First-principles data

formula & space group & case & functional & remark & result & expt. \\
\hline
Bi4SeTe5 & Cm & at 4 GPa & r2SCAN+D3(BJ) & - & cell parameter a 15.16 Å; lattice parameter b 4.187 Å; theoretical density 8.599 g cm⁻³; average nearest-neighbor distance ⟨d$_{NN}$⟩ 2.905 Å; average distance from the Bi site to the atoms in its nearest-neighbour shell 3.128 Å & - \\
hexagonal ordered Ta$_{0.5}$Nb$_{0.5}$C & P$\bar{6}$, No. 174 & - & PBE & - & density of electronic states g(E) within roughly 0.4 eV on either side of the Fermi level 0.585 states/eV per atom & - \\
monoclinic cadmium metasilicate & C2/c, No. 15 & at 2 gigapascals & MACE-MPA-0 (machine-learned potential) & - & average volume per atom 12.8 Å³/atom & CdSiO3 (P21/c) at ambient pressure: volume 12.62 Å³/atom (293 K, diffraction) \\
trigonal PbZrN$_{2}$ & P3m1, No. 156 & - & PBE+D3(BJ) & - & average volume per atom 19.6 Å³/atom & - \\
Pb3S2Se & I4/mmm & -1% biaxial strain in the (001) plane & HSE06@PBE & - & computed band gap 0.43 eV & - \\
tetragonal FeCoB$_{2}$ & I$\bar{4}$m2, No. 119 & - & r2SCAN & - & density of electronic states g(E) within roughly 0.2 eV on either side of the Fermi level 0.310 states/eV per atom; spin polarisation of the electronic states near the Fermi level -34.68 %; maximum site-projected spin moment 1.990 μ_B & - \\
defect chalcopyrite zinc indium selenide & - & biaxial ε$_{∥}$ = +2%, (001) plane & PBE+D3(BJ) & - & computed band gap 1.06 eV & unstrained ZnIn2Se4 (I-4): band gap 1.82 eV \\
cubic ordered Zr$_{0.25}$Ti$_{0.75}$N & Pm$\bar{3}$m, No. 221 & - & PBEsol & - & Θ$_{D}$ (elastic) 849.0 K & - \\
trigonal ordered GaTe$_{0.75}$S$_{0.25}$ & P3m1, No. 156 & biaxial ε$_{∥}$ = -2%, (0001) plane & PET-OMat-S+D3(BJ) (machine-learned potential) & without LO-TO splitting & ω$_{max}$(Γ) 298 cm^-1 & - \\
orthorhombic AgAu$_{2}$ & Immm, No. 71 & biaxial ε$_{∥}$ = -4.5%, (001) plane & PBEsol & - & average volume per atom 16.5 Å³/atom & - \\
zirconium ditelluride & - & free-standing 2D crystal, strained +1.5% along both in-plane axes & PBEsol & - & lowest optical-branch frequency at the BZ center (negative for an imaginary mode) 97.63 cm^-1 & - \\
TaNb3N4 & Pm & +0.5% uniaxial strain along [010] & PBE & - & average volume per atom 13.1 Å³/atom & - \\
orthorhombic CsTiSSe & Pmm2, No. 25 & - & HSE06 & - & maximum site-projected spin moment 0.799 μ_B & - \\
monoclinic Sc$_{3}$BAlN$_{5}$ & Cm, No. 8 & - & r2SCAN & - & average volume per atom 10.5 Å³/atom & - \\
TiTaW6 & Pmmm & - & EAM (force field) & - & average volume per atom 16.2 Å³/atom & - \\
monoclinic W$_{3}$MoGeSi$_{7}$ & Pm, No. 6 & biaxial ε$_{∥}$ = -2%, (010) plane & r2SCAN & doubtful & strain energy 22.11 meV atom⁻¹ & - \\
thiospinel zinc thiochromite & - & under uniaxial strain of -1.5% in the [001] direction, other dimensions fixed & PBE0 & - & computed band gap 2.32 eV & - \\
double perovskite Cs$_{2}$AgInF$_{6}$ & - & - & PBE0 & - & computed band gap 4.79 eV & - \\
orthorhombic ordered In$_{0.5}$Al$_{0.5}$As & Pmn2$_{1}$, No. 31 & at the lattice parameters of GaAlAs$_{2}$ & PBE & doubtful & static dielectric constant 12.8 & - \\
orthorhombic Hf$_{2}$ZrV & Imm2, No. 44 & - & PBE & - & average volume per atom 20.5 Å³/atom & - \\
HfWN2 & Cm & - & AM05 & - & average volume per atom 10.7 Å³/atom & - \\
Pb3V2Ge4O14 & P321 & - & PBE+U & - & maximum site-projected spin moment 1.860 μ_B & - \\
hexagonal gallium phosphide & - & - & r2SCAN+D3(BJ)-ATM & without LO-TO splitting & ω$_{max}$(Γ) 380 cm^-1 & GaP (zincblende, F-43m): highest zone-centre phonon 365 cm⁻¹ (quoted experimental phonon frequency) \\
normal spinel magnesium orthostannate & - & at 2.5 gigapascals & rigid-ion Morse (force field) & - & average volume per atom 11.4 Å³/atom & - \\